DFT results

- In<sub>4</sub>AuSb<sub>2</sub>As<sub>3</sub> in Imm2, no. 44: DFT (r2SCAN) formation energy per atom -0.17 eV/atom
- CaLaGa2Si2 in P-3m1: PET-OMAD-S (machine-learned potential) maximum zone-centre vibrational frequency of the computational cell 356.6 cm-1
- Al<sub>5</sub>N<sub>2</sub>PAs<sub>2</sub> in R3m, no. 160, pressurized to 4 GPa: DFT (PBEsol) volume per atom 16.2 Å³/atom
- AlBP<sub>2</sub> in P3m1, no. 156, +1% strain applied along the [11-20] axis: AM05 computed energy band gap 0.41 eV
- Sc<sub>3</sub>In<sub>2</sub>GaN<sub>6</sub> in P-3m1, no. 164: DFT (PBEsol) lowest zone-center optical phonon frequency (negative if imaginary) 69.90 cm-1, ⟨ε<sub>∞</sub>⟩ 9.111, κ<sub>l</sub>,avg (300 K) 6.551 W/m·K, κ<sub>L</sub> (⊥ c, 300 K) 7.539 W/m·K, c-axis κ<sub>lat</sub> at 300 K 4.574 W/m·K, average lattice thermal conductivity of the isotopically pure crystal at 300 K 6.563 W/m·K
- Zr2Ta2CN in P2/m: r2SCAN+D3(BJ) formation energy per atom -1.00 eV/atom
- Ta<sub>2</sub>NbN<sub>3</sub> in Amm2, no. 38: DFT (PBEsol) DOS near E<sub>F</sub> (about ±0.2 eV) 0.059 states/eV per atom, arithmetic mean of the Voigt and Reuss shear moduli 247.9 GPa, VRH Young's modulus 603.2 GPa, ν<sub>VRH</sub> 0.217, longitudinal acoustic velocity (polycrystalline average) 7.283 km/s, transverse wave speed c<sub>T</sub> in a polycrystalline solid 4.380 km/s
- Sc<sub>2</sub>NiSb in Amm2, no. 38: r2SCAN-L formation energy per atom -0.69 eV/atom
- KLi5Bi2 in P3m1: PBEsol+D3(BJ) formation energy per atom -0.51 eV/atom
- RbK2ReO4 in No. 82, -0.8% (001) biaxial strain: r2SCAN+rVV10 computed direct band gap 2.564 eV
- HfV3P2 in I4mm, +0.75% biaxial strain in the (110) plane: DFT (r2SCAN) DOS near E<sub>F</sub> (about ±0.2 eV) 0.730 states/eV per atom, energy relative to the unstrained structure 2.271 meV per atom, ⟨σ<sub>∥</sub>⟩ (tension positive) 3.386 GPa
- Cd2AsI in I-42d: hybrid DFT (HSE06) computed energy band gap 1.46 eV
- Al<sub>2</sub>SiSe in I-42d, no. 122: DFT (r2SCAN) (remark: without LO-TO splitting) highest phonon wavenumber at q = 0 (without LO–TO splitting) 476 cm-1
- tungsten mononitride (WN) in Pnma, no. 62: DFT (r2SCAN) DOS near E<sub>F</sub> (about ±0.2 eV) 0.376 states/eV per atom, energy relative to the Cm phase 183.0 meV per atom
- InAu<sub>5</sub>Al in P4/mmm, no. 123: r2SCAN+SOC formation energy per atom -0.23 eV/atom
- HfNbGe<sub>2</sub> in Imm2, no. 44, at the lattice parameters of HfMoGe<sub>2</sub>: DFT (r2SCAN) DOS near E<sub>F</sub> (about ±0.2 eV) 0.844 states/eV per atom, average Fermi velocity 2.310 10⁵ m/s, ħω_p (directional average) 3.119 eV, direction-averaged ρλ 14.86 10⁻¹⁶ Ω m²
- Cs<sub>2</sub>RbSbF<sub>6</sub> in Fm-3m, no. 225: DFT-LDA ⟨ε<sub>∞</sub>⟩ 2.470, long-wavelength index of refraction (isotropic average) 1.571, refractive index difference n<sub>e</sub> − n<sub>o</sub> 0.000, lowest zone-center optical phonon frequency (negative if imaginary) -100.6 cm-1
- CdHg3SeTe3 in R3m: r2SCAN+rVV10 (remark: doubtful: it includes the strain energy of another functional's geometry) formation energy per atom -0.26 eV/atom
- Mo<sub>2</sub>TaSi<sub>3</sub> in Amm2, no. 38: rev-vdW-DF2 DOS near E<sub>F</sub> (about ±0.2 eV) 0.525 states/eV per atom
- Mn2B in I4/mcm, +2% biaxial strain in the (100) plane, other dimensions held: DFT (PBEsol) (remark: without LO-TO splitting) highest phonon wavenumber at q = 0 (without LO–TO splitting) 601 cm-1
- wurtzite AlN in P63mc: PET-OMAD-S (machine-learned potential) arithmetic mean of the Voigt and Reuss shear moduli 117.1 GPa, VRH Young's modulus 292.1 GPa, elastic constant C<sub>11</sub> 370.1 GPa, elastic constant C<sub>12</sub> 130.8 GPa, elastic constant C<sub>13</sub> 93.82 GPa, elastic constant C<sub>33</sub> 362.1 GPa [measured: shear modulus 135 GPa (isotropic average of measured elastic constants), Young's modulus 350 GPa (hexagonal, ceramic), C11 410.5 GPa (single crystal, ultrasonic pulse-echo), C12 148.5 GPa (single crystal, 300 K), C13 100 GPa (wurtzite, 300 K), C33 389 GPa]
- CaAuZn<sub>2</sub>Si in I4mm, no. 107: HSE12s (remark: without LO-TO splitting) highest phonon wavenumber at q = 0 (without LO–TO splitting) 332 cm-1
- HfRhCuZn in I-4m2: DFT-LDA formation energy per atom -0.44 eV/atom
- HgAt<sub>2</sub> in P4<sub>2</sub>/nmc, no. 137: optB86b-vdW formation energy per atom -0.34 eV/atom
- Ta3Nb3Cd3Ag in Amm2: DFT (PBEsol) formation energy per atom 0.12 eV/atom
- titanium orthosilicate (TiSiO<sub>4</sub>) in I-4, no. 82: mBEEF (remark: doubtful) conduction-band effective mass 3.49 m_0
- t-zirconia, (100) in-plane biaxial strain of -2%: DD-r2SCANH computed direct band gap 6.198 eV [measured: ZrO2 (tetragonal, P42/nmc): smallest direct gap 5.87 eV (film, nanostructure, 5 nm layers in Al2O3 nanolaminate, Al2O3 absorption subtracted, optical transmission and reflection)]
- WCu<sub>4</sub>Al<sub>3</sub> in P4/mmm, no. 123: PET-OMat-S (machine-learned potential) formation energy per atom -0.05 eV/atom
- boron monoselenide (BSe) in P-3m1, no. 164: r2SCAN+rVV10 computed energy band gap 2.12 eV
- CsScS2 in C2/c: evGW@r2SCAN computed direct band gap 5.824 eV
- Mn<sub>2</sub>InC<sub>2</sub> in Cmmm, no. 65: DFT (PBEsol) (remark: not the ground state) formation energy per atom 0.59 eV/atom
- Au2PSe4 in I-42m, on the lattice of Cu2PSe4: DFT (r2SCAN) DOS near E<sub>F</sub> (about ±0.2 eV) 0.659 states/eV per atom